Computed values

| Crystal | Symmetry | Case | measured | Method | Remark | Result |
|---|---|---|---|---|---|---|
| CdSb-type ZnAs | - | - | volume 19.46 Å³/atom (100 K, diffraction) | r2SCAN | - | volume 19 Å³ per atom |
| MnB4 | P2_1/c | - | a = 5.476, b = 5.367, c = 5.502 Å (monoclinic, Peierls-distorted, single crystal, 300 K, P21/c setting, single-crystal X-ray diffraction, on the paper's own axes) | optB88-vdW | - | lattice constant a 5.468 Å; lattice constant b 5.348 Å; lattice constant c 5.497 Å; cell angle β 115.07 degrees |
| UO2 | Fm-3m | - | shear modulus 87.5 GPa (single crystal, 298 K, Voigt-Reuss-Hill average of ultrasonic single-crystal constants), Young's modulus 230 GPa (cubic, polycrystal, 293 K), Poisson's ratio 0.31 (fluorite, polycrystal, 298 K), C11 395 GPa (single crystal, 300 K), C12 119 GPa (uraninite, 298 K) | BEEF-vdW | - | isotropic shear modulus 78.7 GPa; isotropic Young's modulus 206 GPa; isotropic Poisson's ratio 0.309; elastic constant C11 344 GPa; elastic constant C12 97.1 GPa; elastic constant C13 97.1 GPa |
| AlB2-type TiB2 | P6/mmm | - | volume 8.59 Å³/atom (diffraction) | PET-OMATPES (a learned potential that was trained on r2SCAN), at its own relaxed structure and not DFT's | - | volume 9 Å³ per atom |
| NaCl-type BaO | - | - | highest zone-centre phonon 146 cm⁻¹ (infrared TO mode) | PBEsol | without LO-TO splitting | top optical phonon 77 cm⁻¹ |
| hexagonal WC | P-6m2 | - | C33 972 GPa (single crystal), C44 328 GPa (single crystal, ultrasonic pulse-echo) | r2SCAN+D3 | - | elastic constant C33 1017 GPa; elastic constant C44 324 GPa; elastic constant C66 252 GPa |
| chalcopyrite CdSnAs2 | - | - | - | B3LYP | - | bulk modulus 48 GPa |
| Na3AlF6 | P2_1/c | - | - | LAK | - | calculated band gap 7.9 eV |
| marcasite-type RuP2 | Pnnm | on the r2SCAN structure | optical gap 1.0 eV (ceramic, 298 K, approximate, sintered, diffuse reflectance) | DD-r2SCANH with spin-orbit coupling | - | calculated band gap 0.9 eV |
| VCl3 | R-3 | - | formation enthalpy -143 kcal/mol (298 K) | PBE+D3 | - | energy of formation -1.3 eV per atom |
| PrScO3 | Pnma | - | volume 13.01 Å³/atom (298 K, diffraction) | r2SCAN+rVV10 | - | volume 13 Å³ per atom |
| monoclinic Cu6Sn5 | - | - | shear modulus 32.68 GPa (293 K, from Young's modulus and Poisson's ratio measured in compression), Young's modulus 112.3 GPa (η, monoclinic), Poisson's ratio 0.31 (ultrasonic pulse-echo) | BEEF-vdW | - | isotropic shear modulus 31.7 GPa; isotropic Young's modulus 82.7 GPa; isotropic Poisson's ratio 0.303; elastic constant C11 119 GPa; elastic constant C12 48.0 GPa; elastic constant C13 45.8 GPa |
| UN | Fm-3m | - | volume 14.56 Å³/atom (diffraction) | r2SCAN+D4 | - | volume 15 Å³ per atom |
| Ag2CrO4 | Pnma | geometry optimized with r2SCAN | - | G0W0@PBE | - | calculated least direct gap 2.43 eV |
| zinc-blende GaAs | F-43m | - | formation enthalpy -17 kcal/mol (298 K) | MACE-MPA-0 (a learned potential that was trained on PBE), at its own relaxed structure and not DFT's | - | energy of formation -0.3 eV per atom |
| LiIn | Fd-3m | - | bulk modulus 39 GPa (NaTl type) | r2SCAN | - | bulk modulus 37 GPa |
| sulvanite Cu3NbS4 | - | - | volume 20.80 Å³/atom (294 K, diffraction) | RPBE | - | volume 22 Å³ per atom |
| hcp Gd | P63/mmc | - | ordered moment 6.44 μB (single crystal, for Gd, local 4f moment by spin density integration, below saturation at unstated measurement temperature, excludes conduction electron polarization, polarized neutron diffraction) | LDA | - | spin moment of Gd 7.15 μB |
| NiCr2O4 | Fd-3m | - | NiCr2O4 (Fddd): ordered moment 1.83 μB (for Ni, 2 K, neutron powder diffraction), ordered moment 1.49 μB (for Cr, 2 K, neutron powder diffraction) | BLYP | - | spin moment of Ni 1.29 μB; spin moment of Cr 2.32 μB |
| Rh2VSn | I4/mmm | - | - | PBE | - | spin moment of V 1.12 μB |
| antifluorite Be2C | - | - | - | PBEsol | - | calculated band gap 1.1 eV |
| YAB (YAl3(BO3)4) | - | - | optical gap 7.5 eV (ultraviolet transmission cutoff) | HSEsol | - | calculated least direct gap 7.41 eV |
| Rb2In2(Te4O10)(TeO3)2 | P-1 | - | - | HSE06 | - | energy of formation -1.2 eV per atom |
| alpha-CoI2 | P-3m1 | - | a = 3.968, c = 6.663 Å (CdI2 type) | RPBE | it relaxed far from the starting structure | lattice constant a 4.120 Å; lattice constant c 8.473 Å |
| chalcopyrite AgInTe2 | - | after r2SCAN+rVV10 structural relaxation | electronic permittivity 6.48 (300 K, E perpendicular to [111]) | r2SCAN+rVV10 with independent particles and r2SCAN+rVV10's gap | - | electronic permittivity 10.2 |
| NaCl-type KBr | - | - | longitudinal speed of sound 3.051 km/s (rock salt, single crystal, 300 K, Hill average of single-crystal constants, ultrasonic pulse), transverse speed of sound 1.695 km/s (isotropic speed), Debye temperature 173 K (single crystal) | r2SCAN+D4 | - | longitudinal speed of sound 3.21 km/s; transverse speed of sound 1.79 km/s; Debye temperature 173 K |
| Ca(OH)2 | P-3m1 | - | volume 10.97 Å³/atom (298 K, diffraction) | r2SCAN | - | volume 11 Å³ per atom |
| VOCl | Pmmn | - | formation enthalpy -607 kJ/mol, or -2.1 eV/atom (298 K) | vdW-DF2 | - | energy of formation -2.1 eV per atom |
| Bi2ZnB2O7 | Pba2 | geometry optimized with r2SCAN | Bi2ZnB2O7 (phase not stated): band gap 3.03 eV | r2SCAN with independent particles and HSE06's gap, where absorption reaches 1 per μm | by direct transitions alone, 0.77 eV above the indirect gap | calculated optical gap 4.49 eV |
| CaMg2Bi2 | P-3m1 | - | - | r2SCAN | - | cohesive energy 2.72 eV per atom |
| B2 TlBr | - | - | formation enthalpy -41.5 kcal/mol (298 K) | r2SCAN+rVV10 | - | energy of formation -1.0 eV per atom |
| CrB | Cmcm | - | - | rVV10 | - | spin moment of Cr 0.00 μB |